Ag2SiS3 (Cmc21) | DFT-r2SCAN | hole mass (harmonic mean over directions) 1.090 m_e | median energy of the optical transitions 5.958 eV
In3Se (10-10) surface (R-3m), 4.5 Å film | DFT-r2SCAN | density of states within about 0.2 eV of the Fermi level 0.249 states/eV per atom
alpha-Cs3Sb2Cl9 (P-3m1) | DFT-r2SCAN | lattice constant a 7.626 Å | lattice constant c 9.320 Å [experimental value: a = 7.633, c = 9.345 Å]
Sc2MnNiO6 (P21/c), neutral oxygen monovacancy (V_{O}) (site 2 of 3), 40-atom cell | DFT-r2SCAN (remark: not the ground state) | computed widest gap near the Fermi level 1.005 eV | computed gap between filled and empty levels 1.005 eV
Y2HfGa2 (100) surface (P4/mbm), 14.5 Å film | DFT-PBEsol | surface energy 1.74 J/m2
VMoFe2 (P4/mmm) | SCAN+rVV10 (remark: doubtful: it includes the strain energy of another functional's geometry) | formation energy 0.08 eV/atom
Cu2SnCl6 (R3) | r2SCAN+D3(BJ) | volume 22.9 Å³/atom
VWGe4 (P4/mmm), (110) surface, 4.6 Å film | DFT-HSE06 (remark: doubtful: it includes the strain energy of another functional's geometry) | surface energy 1.71 J/m2
TaRh (101) surface (P4/mmm), 9.1 Å film | PET-OMAD-S (machine-learned potential) (remark: doubtful: the cells may differ in a second way, such as a distortion that only some of them made, so their differences needn't come from the stated change) | surface energy 2.35 J/m2
Hf3SnSSe7 (P3m1), neutral tin-on-hafnium antisite (Sn_{Hf}) (site 3 of 3), 36-atom cell, from the pure elements | optB86b-vdW (remark: doubtful: it includes the strain energy of another functional's geometry) | formation energy 3.47 eV
CdIn4P4S (R3m), germanium substituting for indium (Ge_{In}) (site 4 of 4), 1 in 16 | DFT-HSE06 | substitution energy 1.55 eV
Ta4Nb5Rh (101) surface (P4/mmm), 9.6 Å film | DFT-HSE06 (remark: doubtful: it includes the strain energy of another functional's geometry) | surface energy 2.67 J/m2
Ti2SnPtSe8 (C2/m), free-standing 2D crystal, 1 layer | r2SCAN+D3(BJ) | cleavage energy 0.39 J/m2
Ga7AlAsSb7 (R3m), neutral antimony monovacancy (V_{Sb}) (site 2 of 7), 48-atom cell, from the pure elements | DFT (LDA) (remark: doubtful: it includes the strain energy of another functional's geometry) | formation energy 3.00 eV
GeSi4 (I41/a), P substituting for Ge, 1 in 8 | DFT-HSE06 | computed widest gap near the Fermi level 1.082 eV | computed gap between filled and empty levels 0.000 eV [experimental value: Si0.8Ge0.2 (alloy, amorphous): optical gap = 1.62 eV (film, hydrogenated (a-Si1-xGex:H), glow discharge)]
In5GaP2Sb4 (Cm) | N12 | formation energy -0.06 eV/atom
ZnSnAsSb (Cc), (010) surface, 4.3 Å film | DFT (LDA) | ionization potential 5.04 eV
Cu4AlInS6 (Cm) | DFT-HSE06 | density of states within about 0.4 eV of the Fermi level 0.406 states/eV per atom | energy of mixing from Cu2AlS3 and Cu2InS3 in the Imm2 structure 4.575 meV/atom
CoPd, (0001)-oriented film, about 8 Å thick ({111} on the underlying cubic axes), with Ag for the outermost Pd | PBEsol+SOC | magnetic moment 0.86 μB/atom
RuAsS (P21) | GW (G0W0@PBE) | computed band gap 1.50 eV [experimental value: RuAsS (arsenopyrite type, P21/c): optical gap = 1.2 eV (298 K, approximate, diffuse reflectance)]
GaAl6N3P4 (R3m), neutral Al vacancy (site 1 of 6), 42-atom cell | HISS (remark: doubtful) | net spin moment of the cell 0.111 μB | largest spin moment on one atom 0.062 μB
In3Ga2As4Sb (R3m), Hg substituting for Ga (site 2 of 2), 1 in 8 | r2SCAN+D4 (remark: doubtful) | net spin moment of the cell 0.365 μB | largest spin moment on one atom 0.039 μB
BaTi4O6 (P4/mmm) | MGGAC | density of states within about 0.4 eV of the Fermi level 0.418 states/eV per atom
Co5Pd3 (I4/mmm), neutral cobalt-on-palladium antisite (Co_{Pd}) (next to 10 Co and 2 Pd), 32-atom cell | GAM | density of states within about 0.4 eV of the Fermi level 1.155 states/eV per atom | spin polarisation near the Fermi level -77.85 % | net spin moment of the cell 43.5 μB | largest spin moment on one atom 1.988 μB
Ba2CaGa2P4 (C2/m) | DFT-r2SCAN | electron effective mass 0.32 m_e
Ni2InSnBi2 (P42/mcm) | DFT-HSE06 | computed band gap 0.00 eV
RhPdNiAl (110) surface (F-43m), 6.3 Å film | DFT-PBEsol | surface energy 1.98 J/m2
GaAl4P4As (010) surface (Cm), 5.8 Å film | DFT-HSE06 | computed smallest direct gap 1.298 eV
Na2AcYSe4 (P2/m), cadmium substituting for sodium (Cd_{Na}) (site 1 of 2), 1 in 8 | DFT-r2SCAN | lattice constant a 7.379 Å | lattice constant b 4.294 Å | lattice constant c 7.465 Å | mean distance from the doped site to its 6 nearest neighbours 2.934 Å | change in volume per atom -1.015 %
Cu8P (I4/mmm) | DFT (LDA) | density of states within about 0.2 eV of the Fermi level 0.316 states/eV per atom
BeAg2SnS4 (100) surface (I-42m), 7.9 Å film | mBEEF (remark: doubtful: it includes the strain energy of another functional's geometry) | surface energy 0.69 J/m2
TaNbC2 (P-6m2), N substituting for C (next to 3 Nb and 2 Ta), 1 in 16 | PET-OMAD-S (machine-learned potential) | substitution energy -1.47 eV